{"compound": "In₅PAs₄", "space_group": "Imm2", "system": "(100)-plane biaxial strain: +1.5%", "method": "GGA-PBEsol", "calculated band gap [eV]": 0.00}
{"compound": "In₂S₃", "space_group": "Cc", "system": "under uniaxial strain of -4.5% in the [010] direction", "observed": "unstrained In2S3 (β, I41/amd): band gap 2.1 eV (indirect)", "method": "PBEsol+D3", "calculated band gap [eV]": 1.72}
{"compound": "Zr₄RuNi", "space_group": "P4/mmm", "method": "mBEEF", "calculated band gap [eV]": 0.00}
{"compound": "Mg₂PtPd₃", "space_group": "Cmmm", "method": "HSE", "calculated band gap [eV]": 0.00}
{"compound": "SbGaCl₆", "space_group": "R3̄", "method": "HSE", "calculated band gap [eV]": 2.91}
{"compound": "3R-MoSe₂", "system": "+2% strain along [0001], no Poisson relaxation", "observed": "MoSe2 (3-layer polytype, R3m): optical gap 1.51 eV (nanostructure, 2 layers, photoluminescence)", "method": "HSE06+D3", "calculated band gap [eV]": 1.58}
{"compound": "Na2SiSe3", "space_group": "Cmc21", "method": "r²SCAN", "calculated band gap [eV]": 2.72}
{"compound": "Ag3TlGa2Se6", "space_group": "I-4", "method": "r²SCAN", "calculated band gap [eV]": 0.30}